RbCuBr4 (C2/c) by HSE06 → theoretical least direct gap 1.45 eV
PbAlF5 (C2/m) by HSE06 → theoretical least direct gap 6.81 eV
elemental silicon (Pmmn) by r²SCAN → theoretical least direct gap 0.91 eV [experiment: Si (diamond, Fd-3m): smallest direct gap = 3.4 eV (approximate)]
AlCrO₃ (R3̄) by HSE06 → theoretical least direct gap 5.37 eV
alpha-chromic oxide by PBE → theoretical least direct gap 1.63 eV [experiment: Cr2O3 (corundum, R-3c): smallest direct gap = 3.2 eV (film, 300 K, UV-Vis-IR absorption)]
PdSe₆Br₂ (P1̄) by HSE06 → theoretical least direct gap 1.51 eV
Mg₂MnH₇ (P4₂nm) by r²SCAN → theoretical least direct gap 2.42 eV
KTl2SbO6 (C2/m) by rev-vdW-DF2 → theoretical least direct gap 1.19 eV